Computed values

CdP2Si (space group I-42d) / rVV10 (remark: without LO-TO splitting) / top zone-centre optical mode 452 cm^-1
wurtzite CdSe (space group P63mc) / rVV10 / G_iso 12.7 GPa / E_iso 34.9 GPa / orientation-averaged Poisson's ratio 0.374 / second-order elastic constant C11 63.8 GPa / second-order elastic constant C12 39.8 GPa / second-order elastic constant C13 33.5 GPa; vs lab value: shear modulus 15.3 GPa, Young's modulus 42 GPa, Poisson's ratio 0.37, C11 74.9 GPa (wurtzite, single crystal, 298 K, adiabatic), C12 45.2 GPa, C13 39.3 GPa (at room temperature, on a single crystal)
B2 MgAg (space group Pm-3m) / r2SCAN / second-order elastic constant C44 53.9 GPa / second-order elastic constant C66 53.9 GPa; vs lab value: C44 47.5 GPa (at 300 K, by ultrasonic pulse-echo, on a single crystal)
O13V6 (space group C2/m) / r2SCAN / a 11.866 angstrom / lattice parameter b 3.656 angstrom / unit-cell edge length c 10.131 angstrom / lattice parameter β 100.76 degrees; vs lab value: a = 11.922, b = 3.68, c = 10.138 Å (on the paper's own axes)
alpha-SeSn (space group Pnma) / revPBE+D3 / atomic volume 26 Å³/atom; vs lab value: SeSn (Fm-3m): volume 27.27 Å³/atom (diffraction)
monoclinic CrS / r2SCAN+D4 (remark: in its own antiferromagnetic order) / net magnetic moment μ 0.0 μ_B/atom
wurtzite BeO / r2SCAN+D4 (remark: the highest polar mode's) / long-wavelength transverse optical (TO) phonon frequency 744 cm^-1; vs lab value: zone-centre TO phonon 678 cm⁻¹ (wurtzite, A1, Raman spectroscopy)
palmierite-type O8P2Sr3 / PBE+D3 / bulk modulus B_0 91 GPa; vs lab value: bulk modulus 89.5 GPa (powder, room-temperature synchrotron XRD in multianvil press to 20 GPa)
Ba4NaO12Sb3 (space group Im-3m) / r2SCANh / computed bandgap energy 3.5 eV
antiperovskite CMgNi3 / r2SCAN / E_coh 4.77 eV per atom
Bi2O2Se (space group I4/mmm), geometry optimized with r2SCAN / r2SCAN with spin-orbit coupling, by independent particles and with the shift to HSE06's gap, where absorption reaches 1 per μm (remark: by direct transitions alone, 0.81 eV above the indirect gap) / computed optical energy gap 1.65 eV
1T-NiTe2 (space group P-3m1) / r2SCAN / μ_spin(Ni) 0.00 Bohr magnetons